Calculated properties

r2SCAN run on Ni₂CoCuIn₂ [P3m1], biaxially strained by +3% in the (0001) plane, cell otherwise fixed finished: density of states within about 0.2 eV of the Fermi level = 0.462 states/eV per atom, spin polarisation near the Fermi level = -10.31 %, largest spin moment on one atom = 1.557 μB
vdW-DF2 run on HfTiSSe₃ [Pm] finished: density of states within about 0.2 eV of the Fermi level = 0.107 states/eV per atom
MS2 run on HfTi₃WC₅ [R3m] finished: density of states within about 0.2 eV of the Fermi level = 0.219 states/eV per atom
r2SCAN run on V₇Ir [Im3̄m] finished: density of states within about 0.2 eV of the Fermi level = 1.178 states/eV per atom, shear modulus (Hill average) = 38.39 GPa, Young's modulus (Hill average) = 109.0 GPa, elastic constant C11 = 337.7 GPa, elastic constant C12 = 168.7 GPa, elastic constant C44 = 21.19 GPa
PBEsol run on hcp Ni finished: density of states within about 0.2 eV of the Fermi level = 1.995 states/eV per atom, spin polarisation near the Fermi level = -83.26 %, largest spin moment on one atom = 0.624 μB [expt.: Ni (Fm-3m): ordered moment 0.62 μB (for Ni, neutron scattering)]
HSE06 run on Ca₂Pt₂In [C2/c], under biaxial strain of +1.5% in the (100) plane finished: density of states within about 0.2 eV of the Fermi level = 0.283 states/eV per atom, energy relative to the unstrained cell = 3.469 meV/atom, mean in-plane stress, positive in tension = 1.593 GPa
MN12-L run on VCr2B4 [Immm] finished: density of states within about 0.2 eV of the Fermi level = 0.515 states/eV per atom
PBEsol run on PdTaF6 [Fm-3m] finished: density of states within about 0.2 eV of the Fermi level = 1.026 states/eV per atom